Q: What does r2SCAN meta-GGA give for rhombohedral ordered Sc0.5In0.5N (space group R-3m) (uniaxial strain ∥ [0001]: +3%)?
A: The static dielectric constant is 45.2.

Q: What does r2SCAN meta-GGA give for MgO?
A: The static dielectric constant is 9.7.
Measurements on MgO (Fm-3m) find a static permittivity of 9.65 (periclase, at 1 MHz).

Task: estimate the DFT (PBEsol) result for tetragonal MgO3Zn2 (space group I-4m2) (under biaxial strain of +0.5% in the (100) plane).
Answer: static dielectric constant 8.4

Task: estimate the r2SCAN meta-GGA result for monoclinic ordered Sn0.5Ge0.5O2 (space group P2/c).
Answer: static dielectric constant 12.8

Q: What does PBE+D3(BJ) give for hexagonal ClTeY (space group P6_3mc) (in the BiTeCl lattice)?
A: The static dielectric constant is 12.8.

Q: What does DFT (PBEsol) give for rhombohedral Ga2InO6Sc (space group R3)?
A: The static dielectric constant is 16.2.

Q: What does DFT (PBEsol) give for gamma-CuI (-2.25% equibiaxial strain in (111), other strain components zero)?
A: The static dielectric constant is 7.5.
Measurements on unstrained CuI (F-43m) find a static permittivity of 6.5 (experimental value quoted from Hanson et al.).

Task: estimate the DFT (PBE) result for orthorhombic ordered Sn0.5Si0.5O2 (space group Cmmm) (under biaxial strain of -0.8% in the (100) plane).
Answer: static dielectric constant 13.1